Computed values

At the PBE level, K2IrMoO6 (P4/mmm) shows a transverse sound velocity v_t of the polycrystalline aggregate of 3.981 km/s and a θ_D from elastic constants of 571.0 K.

According to PBEsol, CsF (F4̄3m, no. 216) has a transverse sound velocity v_t of the polycrystalline aggregate of 0.772 km/s and a θ_D from elastic constants of 80.42 K. Measurements on CsF (Fm-3m) find a Debye temperature of 245 K (from measurements near half the Debye temperature).

At the PBEsol level, hexagonal CrSi₂ shows a transverse sound velocity v_t of the polycrystalline aggregate of 5.692 km/s and a θ_D from elastic constants of 825.6 K. In the lab, it shows a Debye temperature of 793 K (single crystal, from elastic constants, from the single-crystal elastic constants of Nakamura).

According to PBEsol, CdZnTe₂ (R3m, no. 160) has a transverse sound velocity v_t of the polycrystalline aggregate of 1.770 km/s and a θ_D from elastic constants of 188.5 K.

According to PBE, PtNiCu2 (C2/m) has a transverse sound velocity v_t of the polycrystalline aggregate of 2.359 km/s and a θ_D from elastic constants of 337.8 K.

At the PBE level, SnCd₂F₆ (Cmmm, no. 65) shows a transverse sound velocity v_t of the polycrystalline aggregate of 1.883 km/s and a θ_D from elastic constants of 257.5 K.

According to rev-vdW-DF2, wurtzite AlSb has a transverse sound velocity v_t of the polycrystalline aggregate of 2.587 km/s and a θ_D from elastic constants of 276.3 K. In experiments on AlSb (F-43m), the transverse speed of sound is 2.84 km/s and the Debye temperature is 292 K (referred to 0 K).

At the r²SCAN level, L12 Ag₃In shows a transverse sound velocity v_t of the polycrystalline aggregate of 1.550 km/s and a θ_D from elastic constants of 197.4 K.

According to PET-MAD-S 1.6 (machine-learned potential), VTaNbC3 (P-3m1) (P-3m1 order with 33% unlike pairs) has a transverse sound velocity v_t of the polycrystalline aggregate of 4.049 km/s and a θ_D from elastic constants of 610.7 K.

According to SevenNet-l3i5 (machine-learned potential), ZrNb₃C₂N₂ (P3̄m1, no. 164) (P3̄m1-ordered, unlike-pair fraction 25%) has a transverse sound velocity v_t of the polycrystalline aggregate of 4.340 km/s and a θ_D from elastic constants of 637.5 K.

According to PBEsol, Y₂ScBN₄ (Cm, no. 8) has a transverse sound velocity v_t of the polycrystalline aggregate of 2.381 km/s and a θ_D from elastic constants of 321.3 K.

According to PBEsol, MgCd₂SeTe₂ (Cm, no. 8) has a transverse sound velocity v_t of the polycrystalline aggregate of 1.640 km/s and a θ_D from elastic constants of 173.6 K.

At the r²SCAN level, GeHfO₄ (P2₁/c, no. 14) shows a transverse sound velocity v_t of the polycrystalline aggregate of 3.861 km/s and a θ_D from elastic constants of 578.3 K.

At the PBEsol level, Pt₂AgZn (Pmmm, no. 47) shows a transverse sound velocity v_t of the polycrystalline aggregate of 1.768 km/s and a θ_D from elastic constants of 241.5 K.

According to PET-MAD-S 1.6 (machine-learned potential), ScTaInC (P3m1, no. 156) (P3m1-ordered, unlike-pair fraction 17%) has a transverse sound velocity v_t of the polycrystalline aggregate of 2.743 km/s and a θ_D from elastic constants of 354.6 K.

At the PET-OMAD-S (machine-learned potential) level, Sc₃Al₂InN₆ (P1, no. 1) (P1 configuration) shows a transverse sound velocity v_t of the polycrystalline aggregate of 4.819 km/s and a θ_D from elastic constants of 725.3 K.

At the revPBE level, Al3SbAs2 (Imm2) shows a transverse sound velocity v_t of the polycrystalline aggregate of 3.113 km/s and a θ_D from elastic constants of 345.6 K.

According to PBE, CuAlTe₂ (R3̄m, no. 166) has a transverse sound velocity v_t of the polycrystalline aggregate of 2.100 km/s and a θ_D from elastic constants of 245.3 K. In the lab, CuAlTe2 (chalcopyrite, I-42d) shows a Debye temperature of 303 K.

According to PET-OMat-S (machine-learned potential), YScN2 (C2/m) has a transverse sound velocity v_t of the polycrystalline aggregate of 4.988 km/s and a θ_D from elastic constants of 694.0 K.

At the r²SCAN level, hexagonal WO₃ (P6/mmm, no. 191) shows a transverse sound velocity v_t of the polycrystalline aggregate of 4.366 km/s and a θ_D from elastic constants of 585.3 K. When WO3 (phase not stated) is measured, the Debye temperature is 380 K (1 to 55 K, calorimetric, heat capacity).

According to GFN1-xTB (tight binding), SiSn (F4̄3m, no. 216) has a transverse sound velocity v_t of the polycrystalline aggregate of 2.347 km/s and a θ_D from elastic constants of 259.8 K.

According to PBE, rock-salt GaN has a transverse sound velocity v_t of the polycrystalline aggregate of 4.432 km/s and a θ_D from elastic constants of 684.4 K. Experiment gives GaN (P63mc) a transverse speed of sound of 4.444 km/s (single crystal, average of measured single-crystal elastic constants) and a Debye temperature of 592 K (calorimetric, T→0 limit from published cryogenic heat capacities).

According to GFN1-xTB (tight binding), cubic InN has a transverse sound velocity v_t of the polycrystalline aggregate of 2.235 km/s and a θ_D from elastic constants of 287.7 K. In experiments on InN (P63mc), the Debye temperature is 674 K (300 K).

According to PBEsol, InGaAlSb₃ (Cm, no. 8) has a transverse sound velocity v_t of the polycrystalline aggregate of 2.257 km/s and a θ_D from elastic constants of 238.8 K.

According to r²SCAN, cubic NaNbO₃ has a transverse sound velocity v_t of the polycrystalline aggregate of 5.038 km/s and a θ_D from elastic constants of 722.3 K.

According to r²SCAN, GeZrO₄ (Cmmm, no. 65) has a transverse sound velocity v_t of the polycrystalline aggregate of 4.469 km/s and a θ_D from elastic constants of 664.2 K.

At the PBE level, BiNbO₄ (Cmmm, no. 65) shows a transverse sound velocity v_t of the polycrystalline aggregate of 2.789 km/s and a θ_D from elastic constants of 380.9 K.

At the MACE-MPA-0+D3(BJ) (machine-learned potential) level, Na2ZnSnO4 (P-1) shows a transverse sound velocity v_t of the polycrystalline aggregate of 3.371 km/s and a θ_D from elastic constants of 492.8 K.

At the PBE level, zinc-blende MgSe (F-43m) shows a transverse sound velocity v_t of the polycrystalline aggregate of 2.261 km/s and a θ_D from elastic constants of 252.3 K.

At the GFN1-xTB (tight binding) level, GeSi₇ (Pm, no. 6) shows a transverse sound velocity v_t of the polycrystalline aggregate of 4.150 km/s and a θ_D from elastic constants of 488.8 K.

At the PW91 level, hcp Pd (P6₃/mmc, no. 194) shows a transverse sound velocity v_t of the polycrystalline aggregate of 1.834 km/s and a θ_D from elastic constants of 248.4 K. When Pd (Fm-3m) is measured, the Debye temperature is 275 K. When Pd (fcc, Fm-3m) is measured, the transverse speed of sound is 1900 m/s, or 1.9 km/s.

At the LDA level, wurtzite InSb shows a transverse sound velocity v_t of the polycrystalline aggregate of 1.935 km/s and a θ_D from elastic constants of 199.1 K. Experimentally, InSb (F-43m) has a transverse speed of sound of 1.91 km/s (293 K). Experimentally, InSb (zincblende, F-43m) has a Debye temperature of 203 K (300 K).